Simulation summary

PdBr2 (Pa-3) by PET-OMat-S (machine-learned potential) → volume 23.3 Å^3/atom; vs expt.: PdBr2 (C2/c): volume = 27.39 Å³/atom (diffraction)
C6H6Br2N2O (P-1) by LDA (remark: doubtful: it includes the strain energy of another functional's geometry) → formation energy from the elements -0.35 eV per atom
Ga3ZnTi2 (Cmmm) by MACE-MPA-0 (machine-learned potential) → wavenumber of the lowest-lying optical phonon at the Brillouin zone centre (negative if imaginary) 110.0 1/cm
Co3Si (Pm-3m), ferromagnetically ordered by r²SCAN (remark: doubtful) → formation energy from the elements -0.15 eV per atom